Task: estimate the anisotropic Eliashberg theory in r²SCAN result for ZrNb5C6 (space group C2/m).
Answer: r2SCAN superconducting critical temperature from the anisotropic Eliashberg equations with any spin–orbit coupling (SOC) correction applied 12.1 K

Q: What does Boltzmann equation in r²SCAN+U give for NaMn(CO3)2 (space group P-1) (remark: without scattering by spins)?
A: The ratio of maximum to minimum directional lattice thermal conductivity at 300 K from the Boltzmann transport equation with r2SCAN+U is 3.69, the lattice thermal conductivity along the least conductive direction at 300 K (BTE, r2SCAN+U) is 2.29 W/m·K, the average lattice thermal conductivity at 300 K from the Boltzmann transport equation with r2SCAN+U is 5.14 W/m·K and the r2SCAN+U direction-averaged lattice thermal conductivity κL for 20 nm grains at 300 K is 3.06 W/m·K.

Q: What does HSE give for SbSe2 (space group C2/m)?
A: The calculated Eg (direct) is 1.63 eV, the crystal density is 5.21 g/cm³ and the E_hull (compound itself excluded from the hull) is 6 meV atom⁻¹.

Task: estimate the HSE result for BaSrLuBiO6 (space group Pc).
Answer: V/N 15.0 A^3/atom

Q: What does HSE06+D3 give for (C2SF7)(AsF6) (space group P21/c)?
A: The calculated Eg (direct) is 6.46 eV, the crystal density is 2.63 g/cm³ and the E_hull (compound itself excluded from the hull) is 160 meV atom⁻¹.

Q: What does r²SCAN give for Mg2GeO4 (space group Pnma)?
A: The a-axis lattice thermal conductivity at 300 K (r2SCAN, phonon BTE) is 5.31 W/m·K, the r2SCAN lattice thermal conductivity κL in the b direction at 300 K from the phonon Boltzmann equation is 9.01 W/m·K, the κL along c at 300 K (r2SCAN-BTE) is 10.09 W/m·K, the thermal-conductivity-weighted median phonon mean free path at 300 K from r2SCAN BTE calculations is 34.9 nm, the directionally averaged lattice thermal conductivity κl at 300 K for a monoisotopic composition (Peierls–Boltzmann equation, r2SCAN) is 8.37 W/m·K and the 4-phonon to total scattering rate ratio for heat-carrying modes (phonon BTE, r2SCAN, 300 K) is 5.9 %.

Task: estimate the PBE0 result for K2Ga4O7 (space group C2221).
Answer: calculated electronic band gap 5.02 eV

Q: What does r²SCAN+rVV10 give for Tl3BS3 (space group P21/m)?
A: The shear modulus of elasticity is 9 GPa and the modulus of elasticity in tension is 23 GPa.

Q: What does r²SCANh give for BaSr4O5 (space group C2/m)?
A: The V/N is 17.9 A^3/atom.

Q: What does HSE give for Zr3SnO8 (space group P-43m)?
A: The calculated Eg (direct) is 5.87 eV, the bandgap calculated with spin–orbit coupling (SOC) is 5.82 eV, the crystal density is 6.47 g/cm³ and the E_hull (compound itself excluded from the hull) is 55 meV atom⁻¹.

Task: estimate the r²SCAN result for LuBiS3 (space group R3c).
Answer: a-axis lattice thermal conductivity at 300 K (r2SCAN, phonon BTE) 2.26 W/m·K, r2SCAN lattice thermal conductivity κL in the b direction at 300 K from the phonon Boltzmann equation 2.26 W/m·K, κL along c at 300 K (r2SCAN-BTE) 2.68 W/m·K, thermal-conductivity-weighted median phonon mean free path at 300 K from r2SCAN BTE calculations 38.7 nm, directionally averaged lattice thermal conductivity κl at 300 K for a monoisotopic composition (Peierls–Boltzmann equation, r2SCAN) 2.40 W/m·K and 4-phonon to total scattering rate ratio for heat-carrying modes (phonon BTE, r2SCAN, 300 K) 10.2 %

Q: What does r²SCAN give for SrCaPb(100) surface (space group Pnma)?
A: The VBM depth below vacuum is 2.41 eV.

Task: estimate the r²SCAN result for BaSr2MgSi2O8 (space group P-3m1).
Answer: crystal density 4.71 g/cm³, E_hull (compound itself excluded from the hull) -16 meV atom⁻¹ and atomization energy per atom 6.08 eV/atom

Q: What does HSE give for α-germanium telluride?
A: The calculated Eg (direct) is 1.09 eV.

Q: What does Boltzmann equation in the hybrid HSE06 give for antifluorite magnesium germanide (space group Fm-3m)?
A: The wave-like tunneling fraction of κL at 300 K from the Boltzmann transport equation with HSE06 is 2.14 %, the HSE06 Boltzmann-transport lattice thermal conductivity anisotropy (highest/lowest direction) at 300 K is 1.00, the smallest eigenvalue of κ_lat (HSE06, phonon BTE, T = 300 K) is 9.50 W/m·K, the average fractional linewidth Γ/ω at T = 300 K from the HSE06 phonon BTE is 1.24 %, the direction-averaged lattice thermal conductivity κ_lat at 300 K from the HSE06 phonon BTE is 9.50 W/m·K and the directionally averaged HSE06 κL at 300 K with 20 nm grains is 4.73 W/m·K.
In experiments on it, the thermal conductivity is 6.28 W/(m K) (300 K, measured total).

Task: estimate the r²SCAN+rVV10 result for Cs3KS4 (space group Immm).
Answer: crystal density 3.21 g/cm³, E_hull (compound itself excluded from the hull) 59 meV atom⁻¹ and atomization energy per atom 3.04 eV/atom